Simulation summary

1. AgMn2Cl6 (P-31m, #162): r2SCAN+U width of hyperbolic range 0.00 eV, mean interband ε2 from 800 to 2500 nm 3.5
2. BaAu3Al (Immm, #71): r2SCAN field gradient Vzz (Ba) 5.40 ×10²¹ V/m², field gradient's asymmetry (Ba) 0.08, quadrupole coupling size (Ba) 30.8 MHz, highest NQR line (Ba) 15.4 MHz, field gradient Vzz (Al) 1.30 ×10²¹ V/m², field gradient's asymmetry (Al) 0.13
3. EuPtIn4 (Cmcm, #63): r2SCAN states at the Fermi level per eV per atom of its element (Eu 5d) 0.34, states at the Fermi level per eV per atom of its element (Eu 4f) 0.50, states at the Fermi level per eV per atom of its element (Pt 5d) 0.17, states at the Fermi level per eV per atom of its element (In 5s) 0.059, states at the Fermi level per eV per atom of its element (In 5p) 0.25
4. Ti4CoIn3 (P4/mmm, #123): r2SCAN resistivity times mean free path along worst axis 35.9 ×10⁻¹⁶ Ω m², spin polarisation of current 0.0 %
5. BaCuMnS3 (Cmcm): r2SCAN magnetisation 0.38 T, spin polarisation at Fermi level 97 %
6. BaAu5Ge2 (Immm, #71): r2SCAN permittivity at 633 nm (ε1) 0.81, permittivity at 633 nm (ε2) 19
7. Na2CoGeO4 (Pc, #7): r2SCAN+U elastic constant (C44) 38.8 GPa, elastic constant (C55) 39.3 GPa, elastic constant (C66) 20.0 GPa, elastic constant (C15) 1.2 GPa, elastic constant (C25) 1.6 GPa, elastic constant (C35) -0.9 GPa
8. P2Te2O9 (Cc): GW (G0W0 from r2SCAN) calculated band gap 6.03 eV [expt.: band gap 4.3 eV]
9. Zr4CoC2 (Cmcm, #63): r2SCAN resistivity times mean free path along worst axis 61.6 ×10⁻¹⁶ Ω m²
10. Sr2Se3 (C2/c, #15): r2SCAN+rVV10 electron density of states mass 2.6 m_e, effective density of conduction states at 300 K 1.1e+20 per cm³, distance to the next conduction band 0.00 eV, hole mass 1.2 m_e, hole density of states mass 5.1 m_e, effective density of valence states at 300 K 2.9e+20 per cm³
11. C26H34N2O4S4 (P-1, #2): r2SCAN+rVV10 electron effective mass 2.10 m_e
12. LuSeAt (Pmmn): r2SCAN shifted to the HSE06 gap with spin–orbit coupling refractive index at long wavelengths 2.42, electronic permittivity 5.88, refractive index at 589 nm 2.65, birefringence at long wavelengths 0.146, birefringence at 589 nm 0.251, onset of direct absorption at 1 per μm 2.56 eV